Simulation summary

Within PBE, MnFeCoGa in F-43m, cubic is found to have a magnetic moment of 0.76 Bohr magnetons per atom. Experimentally, it has a saturation moment per atom of 0.8025 μB (5 K, SQUID magnetometry). Within LDA, LaFeNi4 in P-6m2, hexagonal (+1.2% biaxial strain in the (11-20) plane) is found to have a magnetic moment of 0.65 Bohr magnetons per atom. MnZnTe2 in Pnnm, orthorhombic was studied in PBEsol, where its magnetic moment equals 0.76 Bohr magnetons per atom. Within PBE, Co2ZnSn in P4/mmm, tetragonal (spins ferromagnetic) is found to have a magnetic moment of 0.14 Bohr magnetons per atom. Within LDA, WVSe2Te2 in P-6m2 (spins ferromagnetic) is found to have a magnetic moment of 0.12 Bohr magnetons per atom. L12 FePd3 in Pm-3m, cubic was studied in PBEsol, where its magnetic moment equals 1.08 Bohr magnetons per atom. When it is measured, the saturation moment per atom is 1 μB (Cu3Au type, approximate value). Pd2FeCo in Pmm2, orthorhombic was studied in RPBE, where its magnetic moment equals 1.35 Bohr magnetons per atom. Within PBE, PtNi5 in Cmmm (+2% uniaxial strain along [001], other dimensions held) is found to have a magnetic moment of 0.61 Bohr magnetons per atom. Within HSE06, V2PBr in Amm2 (at 10 GPa) is found to have a magnetic moment of 0.00 Bohr magnetons per atom. OsFeNi6 in C2/m, monoclinic (-1.5% biaxial strain in the (001) plane) was studied in PBE, where its magnetic moment equals 0.56 Bohr magnetons per atom. MgMn2Te3 in P-3m1, trigonal was studied in PBE, where its magnetic moment equals 0.00 Bohr magnetons per atom. Within vdW-DF-C09, CrSb2 in Pnnm, orthorhombic (remark: not the ground state) is found to have a magnetic moment of 0.67 Bohr magnetons per atom. Experimentally, CrSb2 (I4/mcm) has a saturation moment per atom of 0.4 μB (saturation moment). Hf2ZrVS8 in P-3m1 was studied in vdW-DF-cx, where its magnetic moment equals 0.09 Bohr magnetons per atom. Within HSE06, Mn2ZrWO8 in Amm2 is found to have a magnetic moment of 0.67 Bohr magnetons per atom. VSn2Se6 in P-3m1, trigonal was studied in PBE+D3(BJ), where its magnetic moment equals 0.13 Bohr magnetons per atom. Within PBEsol, Sr3MgFe2O6 in P4/mmm, tetragonal is found to have a magnetic moment of 0.53 Bohr magnetons per atom. Ca4LaCo5 in P2_1/m, monoclinic was studied in PBE, where its magnetic moment equals 0.41 Bohr magnetons per atom. Within PBE, Ti2Cr2FeSb2 in I4/m, tetragonal is found to have a magnetic moment of 0.49 Bohr magnetons per atom. Li2VSe2 in P-4m2 was studied in r2SCAN+rVV10, where its magnetic moment equals 0.60 Bohr magnetons per atom. Within PBE, TiVO3 in R-3, rhombohedral (+1% biaxial strain in the (0001) plane) (remark: not the ground state) is found to have a magnetic moment of 0.27 Bohr magnetons per atom. Within vdW-DF-cx, Rb2MoHgF6 in Fm-3m, cubic is found to have a magnetic moment of 0.20 Bohr magnetons per atom. Within PBEsol, Co8Ge3Si in Pmm2, orthorhombic (on the lattice of Pd8Ge3Si) is found to have a magnetic moment of 0.71 Bohr magnetons per atom. CuVS2 in P-3m1, trigonal was studied in LDA (remark: not the ground state), where its magnetic moment equals 0.46 Bohr magnetons per atom. LiScFe2O4 in P4/mmm, tetragonal was studied in HSE03, where its magnetic moment equals 0.93 Bohr magnetons per atom.